First-principles data

## HfTi2TaN4 (No. 10)
PET-OMat-S (machine-learned potential) results
mean atomic volume: 10.5 Å³ per atom

## B2 NiAl
SevenNet-0 (machine-learned potential) results
mean atomic volume: 12.0 Å³ per atom
expt.: volume = 11.96 Å³/atom (diffraction)

## ScV6Sn6 (No. 191)
DFT-PBE results
mean atomic volume: 18.4 Å³ per atom

## PbHf3Se8 (No. 65), [010] axis strained uniaxially by -1.5%
SevenNet-l3i5 (machine-learned potential) results
mean atomic volume: 28.0 Å³ per atom

## WTiO4 (No. 65), (010) in-plane biaxial strain of +1%
PET-OMat-S (machine-learned potential) results
remark: doubtful: it relaxed to a cell whose proportions differ from the given one's by over 8%
mean atomic volume: 11.7 Å³ per atom

## La11Co4Tl4In5 (No. 65)
DFT-PBE results
mean atomic volume: 27.5 Å³ per atom

## Cd5HgS6 (No. 8)
PET-OMat-S (machine-learned potential) results
mean atomic volume: 26.3 Å³ per atom

## Ti2NbN3 (Immm), +1.5% uniaxial strain along [100]
PET-OMat-S (machine-learned potential) results
mean atomic volume: 10.2 Å³ per atom

## TiSSe (No. 164)
PBE+D3(BJ) results
mean atomic volume: 19.6 Å³ per atom

## Sr2BiTaO6 (No. 123)
DFT-PBEsol results
mean atomic volume: 15.1 Å³ per atom

## AgGa2As2 (No. 65)
DFT-r2SCAN results
mean atomic volume: 19.5 Å³ per atom

## MgCuW2O8 (No. 3)
DFT-PBEsol results
mean atomic volume: 10.8 Å³ per atom